Simulation summary

With DFT-LDA, we obtain for V2SSe2 in P-3m1, trigonal (at 2 gigapascals) a highest spin moment of any atom of 0.497 μB.
Calculations on K2CoI4 in P21/m, monoclinic (biaxially strained by +1.6% in the (001) plane, cell otherwise fixed) with DFT (PBEsol) yield a highest spin moment of any atom of 2.231 μB, an energy relative to the unstrained structure of 1.150 meV/atom and a mean in-plane stress σ_∥ (positive = tensile) of 0.309 GPa.
Calculations on a two-dimensional (2D) nanosheet of VS2 with HSE06 hybrid DFT yield a highest spin moment of any atom of 1.048 μB.
Calculations on KNa4CoO4 in Pmn21, orthorhombic with r2SCAN meta-GGA yield a highest spin moment of any atom of 2.920 μB.
Calculations on NaAgCoO2 in C2/m with PBE+U yield a highest spin moment of any atom of 2.600 μB.
Calculations on Co5PdO8 in R-3m, rhombohedral with PBE+U yield a highest spin moment of any atom of 2.680 μB.
Calculations on Li2NiMn3O8 in R-3m, rhombohedral (ε_biax = -1% in the (0001) plane) with LDA+U (remark: not the ground state) yield a highest spin moment of any atom of 3.053 μB. Measurements on LiNi0.5Mn1.5O4 (P4332) find an ordered moment of 2.8 μB (for Mn, at 5 K, by neutron diffraction, on a powder).
Calculations on thiospinel ZnCr2S4 (ferromagnetic) with PBE+U yield a highest spin moment of any atom of 2.972 μB.
With PBE+U, we obtain for Li2MnP2O7 in C2/c, monoclinic a highest spin moment of any atom of 4.620 μB.
Calculations on NiCdTi2O6 in R3, rhombohedral (cell parameters taken from NiZnTi2O6) with DFT (PBEsol) yield a highest spin moment of any atom of 1.478 μB.
With optB88-vdW, we obtain for BiCoO2S in Pmm2, orthorhombic a highest spin moment of any atom of 1.858 μB.
With r2SCAN meta-GGA, we obtain for CrO in P42/mmc, tetragonal a highest spin moment of any atom of 3.396 μB.
With DFT (PBE), we obtain for KCr3O8 in C2/m, monoclinic (+2% [001] uniaxial strain) a highest spin moment of any atom of 2.664 μB.
With PBE+U, we obtain for Li2Mn2B2O7 in P21/m, monoclinic a highest spin moment of any atom of 3.900 μB.
With DFT (PBE), we obtain for Ta3Co3C in Fd-3m, cubic a highest spin moment of any atom of 0.910 μB.
Calculations on Rb4MnPd3F12 in Cmmm, orthorhombic with PBE+U yield a highest spin moment of any atom of 4.610 μB.
With AM05, we obtain for NaFeO2 in C2/m, monoclinic (ε_biax = +1.6% in the (100) plane) a highest spin moment of any atom of 3.810 μB. Experimentally, unstrained NaFeO2 (β, Pna21) has an ordered moment of 4.2 μB (for Fe, 290 K).
Calculations on Li2CoSi2O6 in C2/c, monoclinic with r2SCAN meta-GGA yield a highest spin moment of any atom of 2.670 μB.
Calculations on rhombohedral Cr2Se3 (ε_biax = +1.2% in the (0001) plane) with r2SCAN meta-GGA yield a highest spin moment of any atom of 3.232 μB. Experiment gives unstrained Cr2Se3 (R-3) an ordered moment of 2.6 μB (for Cr, 6.5 K, quoted from the magnetic structure study of Adachi et al.).
Calculations on CdCoO2 in P-4m2, tetragonal (-1% [110] uniaxial strain) with DFT (PBEsol) yield a highest spin moment of any atom of 2.305 μB, an energy relative to the unstrained structure of 0.111 meV/atom and a uniaxial normal stress (compression negative) of -0.229 GPa.
With WC, we obtain for MnCdTe2 in R3m (at 2 GPa) (remark: not the ground state) a highest spin moment of any atom of 4.125 μB.
With HSE06 hybrid DFT, we obtain for GeMn2O4 in Fd-3m, cubic (remark: not the ground state) a highest spin moment of any atom of 4.264 μB.
Calculations on Li2MnF6 in P-3m1, trigonal (ε_biax = +2% in the (0001) plane) with DFT (PBEsol) yield a highest spin moment of any atom of 2.730 μB, an energy relative to the unstrained structure of 1.832 meV/atom and a mean in-plane stress σ_∥ (positive = tensile) of 2.115 GPa.
Calculations on Gd3Pt8Sn3 in Pnnm, orthorhombic with PBE+U yield a highest spin moment of any atom of 6.910 μB.